Simulation summary

When half-Heusler yttrium platinum antimonide is calculated with GGA-PBEsol, the density is 9.68 g/cm³ and the energy above competing phases is -152 meV/atom.
We ran r²SCAN on copper magnesium indium telluride (CuMgInTe3) [Cm, no. 8] and found that its energy of formation is -0.57 eV/atom.
We ran r²SCAN on hafnium beryllium silicide (Hf2BeSi) [P2_1/m, no. 11] and found that its shear modulus is 111.6 GPa and its Young's modulus is 267 GPa.
We ran r²SCAN on Cd2Si2AsP3 [C2] and found that its bulk modulus is 79 GPa.
We ran HSE on Al2MgSiN4 [Pc, no. 7] and found that its theoretical least direct gap is 5.47 eV.
When In2SiTe [I-42d, no. 122] is calculated with HSE, the theoretical band gap is 1.02 eV.
When the Mn-In compound MnIn3 [P4_2/mnm, no. 136] is calculated with r²SCAN, the density is 7.09 g/cm³, the energy above competing phases is 26 meV/atom, the cohesive energy is 2.62 eV/atom and the states at Fermi level is 0.47 per eV per atom.
When Ag6Ga5 [Cm] is calculated with r²SCAN, the net moment is 0.00 μB/atom.
We ran r²SCAN on Fe3Al [Fm-3m] and found that its volume is 12.1 Å³/atom.
When rubidium barium chloride (Rb2BaCl6) [P-1, no. 2] is calculated with HSE, the theoretical band gap is 3.90 eV.
When cristobalite-type BAsO4 [I-4] is calculated with HSE, the theoretical least direct gap is 7.30 eV.
When lanthanum nickel phosphide (LaNi5P3) [Cmcm, no. 63] is calculated with r²SCAN, the volume is 13.4 Å³/atom. Experimentally, it has a volume of 13.62 Å³/atom (diffraction).
We ran r2SCAN+U on NiO(OH) (nickel oxyhydroxide) [Cm, no. 8] and found that its largest atomic moment is 1.01 μB, its magnetisation is 0.35 T and its lead of parallel spins over the best other order is 3 meV per magnetic atom.
We ran PBEsol+DMFT at 600 K with a fixed double counting, paramagnetic on iron cobalt germanide (FeCo3Ge) [Cmcm, no. 63] and found that its paramagnet's gap by DMFT is 0.0 eV, its largest instantaneous local moment along one axis by DMFT is 2.73 μB and its paramagnet's largest lasting local moment along one axis by DMFT is 2.51 μB.
When KSr4B3O9 [Ama2, no. 40] is calculated with r²SCAN, the bulk modulus is 84 GPa.
When the Fe-Al compound Fe3Al2 [R-3m, no. 166] is calculated with r²SCAN, the density is 5.43 g/cm³, the energy above competing phases is 133 meV/atom, the cohesive energy is 4.34 eV/atom and the states at Fermi level is 0.45 per eV per atom.
We ran r2SCAN+rVV10 on lanthanum bismuth oxide (LaBi5O9) [Cm, no. 8] and found that its theoretical least direct gap is 1.49 eV.
We ran r²SCAN on ullmannite-type PdSbS and found that its density is 7.10 g/cm³, its energy above competing phases is -46 meV/atom, its cohesive energy is 3.65 eV/atom and its states at Fermi level is 0.35 per eV per atom.
We ran r²SCAN on the Ta-Mn-Al compound Ta2MnAl3 [R-3m, no. 166] and found that its volume is 15.2 Å³/atom.
When the (100) facet of calcium lanthanum aluminum oxide (CaLaAlO4) [I4mm, no. 107] is calculated with r²SCAN, the surface energy is 1.39 J/m2.
We ran r²SCAN on TiCoSi [P-62m] and found that its density is 5.81 g/cm³, its energy above competing phases is 22 meV/atom, its cohesive energy is 5.43 eV/atom and its states at Fermi level is 0.39 per eV per atom.
We ran AFQMC on cohesion (with the RPA's size correction) on barium magnesium oxide (BaMg2O3) [Immm, no. 71] and found that its cohesive energy by AFQMC is 5.12 eV per atom and its share of the cohesive energy that comes from correlation is 34 %.
We ran r2SCAN+rVV10 on NH4HCO2 [Pc] and found that its density is 1.39 g/cm³, its energy above competing phases is 56 meV/atom and its cohesive energy is 4.07 eV/atom.
When the Ti-Mn-Pt compound TiMnPt2 [I4/mmm, no. 139] is calculated with r²SCAN, the density is 13.63 g/cm³, the energy above competing phases is 7 meV/atom, the cohesive energy is 5.69 eV/atom and the states at Fermi level is 0.50 per eV per atom.
When ZnSr2TeO6 [C2/m, no. 12] is calculated with HSE, the theoretical band gap is 3.51 eV. In experiments on it, the band gap is 4.14 eV (powder, 298 K, diffuse reflectance).
We ran r²SCAN on the Fe-Ga compound Fe7Ga [I4/mmm, no. 139] and found that its magnetisation μ0M in r2SCAN is 2.20 T, its self-consistent anisotropy field in r2SCAN is 0.4 T, its self-consistent bound on the energy product in r2SCAN is 603 kJ/m³ and its self-consistent magnetic hardness κ in r2SCAN is 0.31.
We ran r²SCAN on orthorhombic NiTiSi and found that its theoretical band gap is 0.00 eV.
When defect chalcopyrite ZnGa2Te4 [I-4] is calculated with HSE06+D3, the bulk modulus in HSE06 is 40 GPa, the shear modulus in HSE06 is 25 GPa, the Young's modulus in HSE06 is 62 GPa, the mean sound speed is 2.291 km/s and the shear modulus of the softest plane and direction is 15.5 GPa. As measured, ZnGa2Te4 (alloy, I-42m) has a bulk modulus of 39.8 GPa (295 K, diamond-anvil X-ray diffraction to 12.1 GPa).
When the (10-10) surface of Zr2PbC [P63/mmc] is calculated with GGA-PBEsol, the surface energy is 1.63 J/m2.
When BiAgSCl2 [Cmcm, no. 63] is calculated with r2SCAN+rVV10, the shear modulus is 18 GPa and the Young's modulus is 49 GPa.
When ferropseudobrookite (iron dititanate) is calculated with HSE, the Young's modulus in HSE06 is 182 GPa, the shear modulus in HSE06 is 68 GPa and the bulk modulus is 189.6 GPa.
We ran r2SCAN+rVV10 on the (100) surface of Hg4SeS3 [Pmn21] and found that its surface energy is 0.28 J/m2.